{"formula": "MgCdHg3S5", "sg": "R3m", "xc": "DFT-r2SCAN", "remark": "without LO-TO splitting", "highest optical phonon frequency at Γ [1/cm]": 359}
{"formula": "Rb5AuO2Te", "sg": "P4/mmm", "case": "on the lattice of Rb5AgO2Te", "xc": "HISS", "remark": "without LO-TO splitting", "highest optical phonon frequency at Γ [1/cm]": 599}
{"formula": "W2VB4", "sg": "Immm, no. 71", "xc": "SCAN", "remark": "doubtful: it includes the strain energy of another functional's geometry", "formation enthalpy [eV atom⁻¹]": -0.5}
{"formula": "MgSnF6", "sg": "Fm-3m", "xc": "PET-MAD-S 1.6 (machine-learned potential)", "lowest ω_opt(Γ) (< 0 if imaginary) [1/cm]": -56.42}
{"formula": "CaSnN2", "sg": "I-42d, no. 122", "xc": "SOGGA", "calculated energy band gap [eV]": 1.2, "measured": "CaSnN2 (R-3m): band gap 2.3 eV (UV-vis diffuse reflectance)"}
{"formula": "C38-type manganese aluminum germanide", "case": "+1% uniaxial strain along [001]", "xc": "SevenNet-0 (machine-learned potential)", "remark": "without LO-TO splitting", "highest optical phonon frequency at Γ [1/cm]": 296}
{"formula": "rutile germanium(IV) oxide", "sg": "P4_2/mnm, no. 136", "xc": "r2SCAN+D3(BJ)", "remark": "without LO-TO splitting", "highest optical phonon frequency at Γ [1/cm]": 864, "measured": "highest zone-centre phonon 870 cm⁻¹ (rutile, single crystal, B2g, Raman)"}
{"formula": "nickel trialuminide", "sg": "P-1, no. 2", "xc": "BEEF-vdW", "DOS near E_F (about ±0.4 eV) [states/eV per atom]": 0.468}
{"formula": "ScInW2N6", "sg": "Pm, no. 6", "xc": "DFT-r2SCAN", "V/N [Å³/atom]": 14}
{"formula": "Fe2Co3Ge", "sg": "P-3m1", "case": "-3% uniaxial strain along [0001]", "xc": "DFT-r2SCAN", "remark": "without LO-TO splitting", "highest optical phonon frequency at Γ [1/cm]": 307}
{"formula": "ScY2N3", "sg": "Immm", "xc": "DFT-PBEsol", "volumetric mass density [g/cm^3]": 5.516, "mean nearest-neighbour (NN) spacing [Å]": 2.330, "unit cell dimension a [Å]": 3.341, "unit-cell parameter b [Å]": 4.751, "c-axis lattice parameter [Å]": 10.04, "average distance from the Y site to its 6 nearest neighbors [Å]": 2.390}
{"formula": "Na2AuPO4", "sg": "I-42m", "xc": "DFT-PBEsol", "remark": "without LO-TO splitting", "highest optical phonon frequency at Γ [1/cm]": 963}
{"formula": "PbLa2SnO6", "sg": "R3, no. 146", "xc": "DFT-r2SCAN", "lowest ω_opt(Γ) (< 0 if imaginary) [1/cm]": 85.21, "relative permittivity ε_r (electronic contribution, averaged over directions)": 4.738, "long-wavelength refractive index n_∞ averaged over polarisation directions": 2.177, "n_e − n_o": -0.057}
{"formula": "Ca3In2As4", "sg": "C2/m, no. 12", "xc": "DFT-r2SCAN", "highest phonon frequency at q = 0 for the cell used in the calculation [1/cm]": 231.8}
{"formula": "Bi2SiO5", "sg": "Cmc21", "case": "-1.5% biaxial strain in the (100) plane, other dimensions held", "xc": "HISS", "calculated direct band gap [eV]": 4.773}
{"formula": "Y3Pt2Zn", "sg": "P4/mmm, no. 123", "case": "on the lattice of Y3Co2Zn", "xc": "DFT-r2SCAN", "mean nearest-neighbour (NN) spacing [Å]": 2.974, "average distance from the Pt site to its 8 nearest neighbors [Å]": 2.977}
{"formula": "PtAl5", "sg": "I4/mcm, no. 140", "xc": "DFT-HSE06", "formation enthalpy [eV atom⁻¹]": -0.5}
{"formula": "La2RhTe", "sg": "R-3m, no. 166", "xc": "PET-OMat-S (machine-learned potential)", "Voigt–Reuss–Hill shear modulus [GPa]": 22.75, "aggregate Young's modulus Y (VRH) [GPa]": 59.97, "c11 [GPa]": 81.45, "c12 [GPa]": 33.86, "c13 [GPa]": 43.76, "c33 [GPa]": 91.84}
{"formula": "Cu2HgBrCl2I", "sg": "P1, no. 1", "case": "+1.6% biaxial strain in the (001) plane, other dimensions held", "xc": "DD-RSH-CAM", "calculated direct band gap [eV]": 2.846}
{"formula": "indium monoantimonide", "sg": "Cmcm, no. 63", "case": "+3.6% biaxial strain in the (010) plane", "xc": "SevenNet-0 (machine-learned potential)", "remark": "doubtful", "ΔE vs. the undeformed cell [meV atom⁻¹]": 14.48, "average in-plane stress (tensile positive) [GPa]": 1.972}
{"formula": "MnCo2CuN", "sg": "P4/mmm", "xc": "optPBE-vdW", "lowest ω_opt(Γ) (< 0 if imaginary) [1/cm]": 126.9}
{"formula": "CdY2Ag", "sg": "P4/mmm", "case": "-1.2% biaxial strain in the (001) plane", "xc": "HISS", "DOS near E_F (about ±0.2 eV) [states/eV per atom]": 0.598, "mean carrier speed at the Fermi energy [10⁵ m/s]": 5.251, "ΔE vs. the undeformed cell [meV atom⁻¹]": 2.903, "average in-plane stress (tensile positive) [GPa]": -1.171}
{"formula": "ScClI2", "sg": "C2/m, no. 12", "xc": "PET-MAD-S 1.6+D3(BJ) (machine-learned potential)", "formation enthalpy [eV atom⁻¹]": -2.0}
{"formula": "Hg4SiGe3Te4", "sg": "P3m1, no. 156", "case": "-1.5% biaxial strain in the (0001) plane", "xc": "DFT-HSE06", "V/N [Å³/atom]": 29}